- CdMnO2 in R-3m, at 15 GPa: DFT-LDA (remark: doubtful) density of states within about 0.2 eV of the Fermi level 0.177 states/eV per atom, spin polarisation near the Fermi level 82.10 %
- PbGeH8 in Amm2, on the lattice of PbSnH8: rev-vdW-DF2 mean distance to the nearest neighbour 1.209 Å, mean distance from the Ge site to its first shell of neighbours 3.013 Å
- LiAu2 in P-3m1: PET-OMAD-S (machine-learned potential) volume 15.7 Å³/atom
- TiBiFe2O6 in R3, +3% biaxial strain in the (0001) plane, other dimensions held: DFT (PBEsol) mean distance to the nearest neighbour 2.014 Å, shortest distance from Ti to its first shell of neighbours 1.955 Å, longest distance from Ti to its first shell of neighbours 2.080 Å
- ordered Sn0.5Ge0.5S in Pmn21, +3.6% shear strain between [001] and [100]: DFT-LDA calculated band gap 0.66 eV
- ordered Sn0.5Ge0.5O2 in Cmmm, -2% biaxial strain in the (001) plane: CHGNet 0.3.0 (machine-learned potential) volume 10.9 Å³/atom
- HgAs2O6 in P-31m, +1.5% biaxial strain in the (0001) plane: DFT (PBEsol) lattice constant a 4.980 Å, lattice constant c 4.936 Å, density 6.992 g/cm³, mean distance to the nearest neighbour 1.923 Å, shortest distance from As to its first shell of neighbours 1.866 Å, longest distance from As to its first shell of neighbours 1.866 Å; vs measured: unstrained HgAs2O6 (P-31m): a = 4.85, c = 4.985 Å (293 K, diffraction)
- In2SeS in Pm: PBE+D3(BJ) volume 27.8 Å³/atom
- SrAgMnAs2 in I-4m2: DFT (PBEsol) formation energy -0.45 eV/atom
- ordered SrHf0.5Ti0.5O3 in Pmm2: DFT (PBEsol) formation energy -3.29 eV/atom
- CaPb2Zr3O9 in Amm2, +2% uniaxial strain along [010]: vdW-DF-cx calculated smallest direct gap 3.370 eV
- TaMoSSe3 in P3m1: DFT (PBE) calculated band gap 0.00 eV
- InAl2N3 in P3m1: DFT (r2SCAN) volume 12.1 Å³/atom
- Hf2TiS6 in P-3m1, +0.8% biaxial strain in the (0001) plane: optB88-vdW hole mass (harmonic mean over directions) 0.610 m_e
- Mo6IrPt in Pm-3: DFT (PBE) lowest optical phonon at the zone centre (negative if imaginary) 89.99 cm⁻¹
- Sr2BiNbO6 in P4/mmm: DFT (r2SCAN) volume 15.2 Å³/atom
- alpha-WB, -4.5% uniaxial strain along [001], other dimensions held: DFT (PBEsol) density of states within about 0.2 eV of the Fermi level 0.290 states/eV per atom, energy relative to the unstrained cell 46.50 meV/atom, uniaxial stress, positive in tension -34.12 GPa
- K2Mg2SbBi in P4mm: PBEsol+D3 mean electron effective mass 0.10 m_e
- Ag2CuHgAs2S6 in P1: PET-OMat-S (machine-learned potential) shear modulus (Hill average) 14.26 GPa, Young's modulus (Hill average) 37.29 GPa, Poisson's ratio (Hill average) 0.308, longitudinal speed of sound in a polycrystal 3.178 km/s, transverse speed of sound in a polycrystal 1.675 km/s, elastic Debye temperature 197.8 K
- Zr2Fe2AsI in R3m: MACE-MPA-0 (machine-learned potential) shear modulus (Hill average) 59.65 GPa, Young's modulus (Hill average) 156.6 GPa, elastic constant C11 218.7 GPa, elastic constant C12 107.6 GPa, elastic constant C13 94.95 GPa, elastic constant C33 218.8 GPa
- TaWS2Se2 in Pm: rSCAN calculated band gap 0.00 eV
- ordered ZrS1.5Se0.5, two-dimensional (2D) nanosheet: DFT (PBEsol) formation energy -1.52 eV/atom
- ordered W0.5Mo0.5O3 in P21, +0.8% biaxial strain in the (001) plane: DFT (PBEsol) longest distance from O to its first shell of neighbours 1.921 Å, strain normal to the (001) plane -0.391 %
- GaTe in P63mc: PBE+D3(BJ) lattice constant a 4.079 Å, lattice constant c 33.16 Å, density 5.487 g/cm³, mean distance to the nearest neighbour 2.563 Å, shortest distance from Ga to another atom 2.447 Å; vs measured: GaTe (monoclinic, C2/m): density = 5.44 g/cm³
- CuAlTi2O6 in R3, -1.2% biaxial strain in the (0001) plane: DFT (r2SCAN) energy relative to the unstrained cell 4.131 meV/atom, mean in-plane stress, positive in tension -5.707 GPa
- ordered Mg0.25Zn0.75O in Cm: DFT (PBEsol) volume 11.9 Å³/atom
- ordered Ba0.5Ca0.5ZrO3 in P4/mmm: DFT (r2SCAN) mean electron effective mass 0.52 m_e
- TlKMnF4 in I4mm: DFT (PBEsol) volume 16.8 Å³/atom
- Ge2Sb2Se5 in Cm: DFT (r2SCAN) density 5.420 g/cm³, mean distance to the nearest neighbour 2.619 Å, lattice constant a 12.73 Å, lattice constant b 5.705 Å, lattice constant c 8.970 Å, β of the conventional cell 132.5 °
- YGaN2 in P3m1: DFT (PBE) calculated smallest direct gap 1.025 eV
- Sr2ZrHfO6 in I4/m: DFT (r2SCAN) calculated band gap 4.47 eV
- GeSc2Se2Te2 in Imm2, at 1 GPa: PW91 calculated smallest direct gap 0.496 eV